Computed values

| Crystal | Space group | Case | Theory | Result | experimental value |
|---|---|---|---|---|---|
| zirconium titanate | I-4m2 | - | PBEsol | volume 12.7 Å³/atom | - |
| KSrTlCl6 | P312 | - | PBEsol | lowest optical phonon at the zone centre (negative if imaginary) 13.25 cm⁻¹; mean electronic relative permittivity 2.849; long-wavelength refractive index (mean over directions) 1.688 | - |
| Mg2SiSe4 | Fd-3m | - | optB88-vdW | shear modulus (Hill average) 29.93 GPa; Young's modulus (Hill average) 77.36 GPa; elastic constant C11 90.06 GPa; elastic constant C12 47.98 GPa; elastic constant C44 37.91 GPa; Poisson's ratio (Hill average) 0.292 | - |
| Ti3MoCuNi | I4/mmm | - | r2SCAN | lowest optical phonon at the zone centre (negative if imaginary) -42.30 cm⁻¹ | - |
| Al3P2As | Pmm2 | - | r2SCAN | volume 21.3 Å³/atom | - |
| Ca4AsSeSCl | I-4m2 | ε_[100] = -0.5%, uniaxial | B3LYP | theoretical band gap 2.65 eV | - |
| WC-type molybdenum phosphide | - | shear strain of +1.5% between the [11-20] and [1-100] directions | PBEsol | theoretical band gap 0.00 eV | unstrained MoP (P-6m2): band gap = 0 eV (a metal, no gap) |
| NaAg3HfS4 | P-43m | - | PBEsol | theoretical band gap 1.31 eV | - |